(100)-oriented ZrO2 surface in P42/nmc, 7.2-Å-thick slab by PBE0@PBE -> calculated smallest direct gap 6.114 eV [measured: ZrO2 (tetragonal, P42/nmc): smallest direct gap = 5.87 eV (film, nanostructure, 5 nm layers in Al2O3 nanolaminate, Al2O3 absorption subtracted, optical transmission and reflection)]
(10-10)-oriented CoAl surface in R-3m, 6.3-Å-thick slab by GGA-PBE -> density of states N(E) averaged over approximately E_F ± 0.2 eV 0.975 states/eV per atom, DOS spin polarization near E_F -37.66 %
PdNiSi2 in P21, (100) surface, 13.5 Å film by DFT-LDA -> density of states N(E) averaged over approximately E_F ± 0.2 eV 0.390 states/eV per atom
NaCuSe in P4/nmm by HSE -> calculated largest gap near E_F 1.260 eV, calculated HOMO-LUMO gap 1.260 eV
Al8Te2Se3S3 in P3m1 by MACE-MPA-0+D3(BJ) (machine-learned potential) -> volume 25 Å3/atom
RuNiSi in P-62m by r²SCAN -> volume 12 Å3/atom
(001)-oriented W2MoSi6 surface in C222, 6.6-Å-thick slab by GGA-PBEsol -> surface energy γ 2.3 J/m²
Pd5Pt3GeSi7 in Pm by PET-MAD-S 1.6 (machine-learned potential) -> volume 15 Å3/atom
GeSb2Se2Te2 in R3m, Al_Ge, 1 out of 4 by SevenNet-l3i5 (machine-learned potential) (remark: doubtful: it includes the strain energy of another functional's geometry) -> substitution energy -0.6 eV
(100)-oriented SnSi5 surface in I-4m2, 4.0 Å film with H-terminated surfaces by HSE06@PBE -> calculated smallest direct gap 2.235 eV
Ga4Al2N3P3 in P3m1, P_Ga⁰ (site 2 of 4), periodic cell with 36 atoms by HSE -> calculated HOMO-LUMO gap 0.134 eV, net spin magnetic moment per cell 0.005 Bohr magnetons, largest local spin magnetic moment μ_spin 0.001 Bohr magnetons
(100)-oriented HgSO4 surface in Pmn21, 6.6-Å-thick slab by HSEsol -> calculated energy band gap 3.4 eV [measured: bulk HgSO4 (Pmn21): band gap = 4.13 eV (298 K, UV-Vis-NIR transmittance)]